HfWSi4 (space group F222) was studied in SCAN (remark: doubtful: it includes the strain energy of another functional's geometry), where its ΔHf equals -0.3 eV/atom.
Within SevenNet-0 (machine-learned potential), InBAsSb (space group Pm) is found to have a ΔHf of 0.2 eV/atom.
H6 Lu1 O6 Y1 (space group No. 174) was studied in DFT (PBE) (remark: doubtful: it includes the strain energy of another functional's geometry), where its ΔHf equals -1.9 eV/atom.
As measured, Na1 Sb1 (P21/c) has a formation enthalpy of -66.2 kJ/mol. Na1 Sb1 (space group No. 216) was studied in PBE+D3, where its ΔHf equals 0.6 eV/atom.
ordered AlP₀.₅As₀.₅ (space group No. 46) was studied in DFT (PBEsol), where its ΔHf equals -0.5 eV/atom.
LaYTa2O8 (space group P2) was studied in DFT (PBE), where its ΔHf equals -3.3 eV/atom.
Fe2Co2Ni (space group R3m) was studied in SevenNet-0 (machine-learned potential), where its ΔHf equals 0.1 eV/atom.
Li1 O4 V2 (space group No. 11) was studied in DFT (r2SCAN) (remark: doubtful: it includes the strain energy of another functional's geometry), where its ΔHf equals -2.6 eV/atom.
ordered In₀.₅Ga₀.₅Se (space group No. 23) was studied in DFT (PBE) (remark: doubtful: it includes the strain energy of another functional's geometry), where its ΔHf equals -0.4 eV/atom.
LiAuB2C2 (space group P-3m1) was studied in DFT (PBE), where its ΔHf equals 0.0 eV/atom.
Hg1 Pb5 S1 Te5 (space group No. 8) was studied in DFT (PBE) (remark: doubtful: it includes the strain energy of another functional's geometry), where its ΔHf equals -0.3 eV/atom.
Within MACE-MPA-0 (machine-learned potential), Ga2 Sb2 Se1 Te5 (space group No. 6) (remark: doubtful: it includes the strain energy of another functional's geometry) is found to have a ΔHf of -0.2 eV/atom.
As measured, ZrCl (R-3m) has a formation enthalpy of -63 kcal/mol, or -1.37 eV/atom (single crystal, 298.15 K). Within PBE+D3(BJ), ZrCl (space group F-43m) (remark: doubtful) is found to have a ΔHf of -0.2 eV/atom.
Bi2 Hg3 (space group No. 224) was studied in SevenNet-0 (machine-learned potential), where its ΔHf equals 0.2 eV/atom.
Within PET-OMat-S (machine-learned potential), Co1 Cu1 (space group No. 74) is found to have a ΔHf of 0.2 eV/atom.
Sn4C3Ge (space group P-4m2) was studied in DFT (PBEsol), where its ΔHf equals 0.7 eV/atom.
HfSiCSn (space group P3m1) was studied in MACE-MPA-0 (machine-learned potential), where its ΔHf equals 0.3 eV/atom.
Ag3Cu3Sb2 (space group Pmm2) was studied in PBE+SOC (remark: doubtful: it includes the strain energy of another functional's geometry), where its ΔHf equals 0.2 eV/atom.
Al1 Ga1 In1 Sb3 (space group No. 156) was studied in LAK, where its ΔHf equals -0.3 eV/atom.
Within MACE-MPA-0 (machine-learned potential), Hf1 S8 Ti1 Zr2 (space group No. 21) is found to have a ΔHf of -1.3 eV/atom.
Within PET-OMat-S (machine-learned potential), Al1 N8 Sc6 Y1 (space group No. 12) is found to have a ΔHf of -1.8 eV/atom.
As1 Ga3 Sb2 (space group No. 156) was studied in DFT (PBE), where its ΔHf equals -0.2 eV/atom.
Within DFT (PBE), Ag1 Au2 In1 (space group No. 187) (remark: doubtful: it includes the strain energy of another functional's geometry) is found to have a ΔHf of 0.0 eV/atom.
Ag1 Bi1 Li2 (space group No. 225) was studied in RPBE, where its ΔHf equals -0.3 eV/atom.
B2 In3 P1 Sb4 (space group No. 160) was studied in DFT (PBE), where its ΔHf equals 0.3 eV/atom.
Within PET-OMat-S (machine-learned potential), Co2 Mn2 N1 (space group No. 123) is found to have a ΔHf of -0.1 eV/atom.
Mo2 Nb1 O8 Ti1 (space group No. 71) was studied in optB88-vdW, where its ΔHf equals -2.6 eV/atom.
Within PET-OMat-S+D3(BJ) (machine-learned potential), As1 Sb3 Se2 Te4 (space group No. 160) is found to have a ΔHf of -0.1 eV/atom.
Au1 Cu2 Sn3 (space group No. 164) was studied in DFT (PBEsol), where its ΔHf equals -0.1 eV/atom.
Measurements on K1 O3 Ta1 (perovskite, Pm-3m) find a formation enthalpy of -1408 kJ/mol (powder, calorimetry). Within DFT (PBEsol), K1 O3 Ta1 (space group No. 160) is found to have a ΔHf of -2.8 eV/atom.
GaLuO3 (space group R32) was studied in DFT (PBE), where its ΔHf equals -2.6 eV/atom.
Hf2 O7 Sb2 (space group No. 227) was studied in DFT (PBEsol), where its ΔHf equals -2.3 eV/atom.